## HfTiSi$_{4}$ in Amm2, point defect $\mathrm{Zr_{Hf}}$, 1 out of 9
r²SCAN results
ΔE$_{sub}$: -0.27 eV

## FeNiB2 in P21/m, (010) surface, 9.1 Å film
PBEsol results
remark: doubtful
surface energy per unit area: 3.31 J/m²

## Fe$_{3}$PtNi$_{2}$ in C2/m, (1 0 0)-oriented surface, film 3.8 angstroms in thickness
EAM (force field) results
surface energy per unit area: 2.19 J/m²

## hexagonal La2O2S in P-3m1, (10-11) surface, 12.4 Å film
PBEsol results
EA: 2.01 eV

## SrPd2Ge2 in I4/mmm, Au substituting for Pd, 1 in 10
vdW-DF-cx results
electronic DOS in a window of about ±0.4 eV centered on the Fermi energy: 0.516 states/eV per atom

## Cd$_{3}$MgSe$_{4}$ in R$\bar{3}$m
PBEsol results
electronic DOS in a window of about ±0.4 eV centered on the Fermi energy: 0.252 states/eV per atom

## Ru$_{3}$HgC in R$\bar{3}$m
AM05 results
largest local spin magnetic moment μ$_{spin}$: 0.000 Bohr magnetons

## IrPd2NiGe2 in P21/m, neutral Pd-on-Ge antisite (next to 3 Ir, 1 Ni and 5 Pd), 24-atom cell
r²SCAN results
electronic DOS in a window of about ±0.4 eV centered on the Fermi energy: 0.513 states/eV per atom

## ZrSn2GeO8 in I-4
MACE-MPA-0 (machine-learned potential) results
remark: doubtful: the cell and its end members may not have kept one structure
Zr$_{3}$GeO$_{8}$–Sn$_{3}$GeO$_{8}$ mixing energy (I$\bar{4}$2m endmembers as reference): 13.08 meV per atom

## ZrTiN$_{2}$ in P$\bar{6}$m2
SevenNet-0 (machine-learned potential) results
atomic volume: 10.9 Å³ per atom

## LaCuOSe in P4/nmm, (100) surface, 8.0 Å film
HSE06 results
calculated direct band gap: 2.350 eV
experiment: bulk LaCuOSe (P4/nmm): band gap = 2.8 eV (powder, diffuse reflectance absorption edge)

## CSi$_{3}$ in R3m, point defect $\mathrm{As_{Si}}$ (next to 3 C), 1 out of 21
PBE results
ΔE$_{sub}$: 1.03 eV

## hcp Cu in P6$_{3}$/mmc, (10$\bar{1}$0)-oriented surface, film 8.7 angstroms in thickness
WC results
electronic DOS in a window of about ±0.2 eV centered on the Fermi energy: 0.372 states/eV per atom

## Zn$_{2}$SiGeP$_{4}$ in I$\bar{4}$
PBE results
direction-averaged hole mass m$_{h}$ (harmonic mean): 0.251 m₀
G$_{H}$: 51.67 GPa
VRH-averaged elastic modulus E: 128.5 GPa
highest zone-center phonon frequency of the computed cell: 457.6 1/cm
ZnGeP$_{2}$–ZnSiP$_{2}$ mixing energy (I$\bar{4}$2d endmembers as reference): 0.481 meV per atom

## WMo$_{3}$S$_{4}$Se$_{4}$ in Cm, neutral point defect $\mathrm{V_{Se}}$ (site 2 of 4), 24-site supercell
HSE06@PBE results
calculated largest spacing between adjacent energy levels near the Fermi level: 0.850 eV
calculated HOMO-LUMO gap: 0.850 eV

## Al$_{2}$SeS, two-dimensional (2D) nanosheet
HSE06 results
EA: 3.79 eV

## InCu$_{3}$O$_{2}$ in R$\bar{3}$m, (0001)-oriented surface, film 6.5 angstroms in thickness
PBE+D3(BJ) results
ionization potential (IP): 4.72 eV

## GeSi2N4 in P21/m, (010) surface, 7.4 Å film
PBE results
ionization potential (IP): 5.84 eV

## HfSSe in P3m1, point defect $\mathrm{P_{Se}}$, 1 out of 9
r²SCAN results
remark: doubtful: it includes the strain energy of another functional's geometry
ΔE$_{sub}$: 2.48 eV

## lonsdaleite (C), (10$\bar{1}$0)-oriented surface, hydrogen-terminated film, 4.4 Å thick
PBE results
EA: 1.07 eV

## trirutile MgTa$_{2}$O$_{6}$, point defect $\mathrm{Hf_{Ta}}$, 1 out of 8
PBEsol results
a: 4.740 Å
lattice parameter c: 9.227 Å
average distance from the dopant site to its 6 nearest neighbors: 2.060 Å
ΔV$_{atom}$/V$_{atom}$: 0.989 %

## Ga$_{3}$P$_{2}$As in I$\bar{4}$m2, (1 0 0)-oriented surface, film 3.9 angstroms in thickness
PBEsol results
mean nearest-neighbor separation: 2.305 Å
film thickness measured between the outermost atomic centers: 4.424 Å
shortest interatomic distance: 2.275 Å

## GaAlAs$_{2}$ in P3m1, point defect $\mathrm{Hg_{Ga}}$ (site 3 of 3), 1 out of 9
PBE results
remark: doubtful: it includes the strain energy of another functional's geometry
ΔE$_{sub}$: 1.57 eV

## CsI, (001)-cut slab, approximately 8 Å thick, with K on the outermost Cs sites
HSE03 results
calculated band gap: 4.50 eV

## bcc Fe in Im-3m, (001) surface, 9.9 Å film
PW91 results
remark: doubtful: it includes the strain energy of another functional's geometry
surface energy per unit area: 2.55 J/m²
experiment: Fe (Im-3m): mean surface energy = 1.95 J/m²

## W$_{3}$MoO$_{12}$ in P4, point defect $\mathrm{N_{O}}$ (site 4 of 6), doped with 8.33% nitrogen
AM05 results
total spin magnetic moment of the cell: 1.007 Bohr magnetons
largest local spin magnetic moment μ$_{spin}$: 0.497 Bohr magnetons

## VNiF in R3m, (11$\bar{2}$0)-oriented surface, film 3.9 angstroms in thickness
LDA results
E$_{vac}$ − E$_{F}$: 4.45 eV

## Ba$_{2}$SrCaZr$_{4}$O$_{12}$ in I4/mmm
r²SCAN results
D$_{calc}$: 5.496 g/cm3
mean nearest-neighbor separation: 2.245 Å
a: 5.897 Å
lattice parameter c: 16.67 Å
average bond length from Sr to its 12 closest atoms: 2.919 Å
average bond length from Ca to its 12 closest atoms: 2.911 Å

## byströmite (MgSb$_{2}$O$_{6}$), (1 0 0)-oriented surface, film 9.4 angstroms in thickness
PBE results
ionization potential (IP): 8.16 eV

## Au, (111)-cut slab, thickness ≈ 12 Å
PBEsol results
a: 2.902 Å

## ZrS$_{2}$, neutral point defect $\mathrm{V_{Zr}}$ in a sheet, 36-site supercell
LDA results
remark: doubtful
total spin magnetic moment of the cell: 0.500 Bohr magnetons
largest local spin magnetic moment μ$_{spin}$: 0.045 Bohr magnetons

## Hf$_{3}$Si$_{3}$N$_{8}$ in R3, neutral point defect $\mathrm{H_{i}}$, 28-site supercell
PBEsol results
remark: doubtful
total spin magnetic moment of the cell: 0.209 Bohr magnetons
largest local spin magnetic moment μ$_{spin}$: 0.030 Bohr magnetons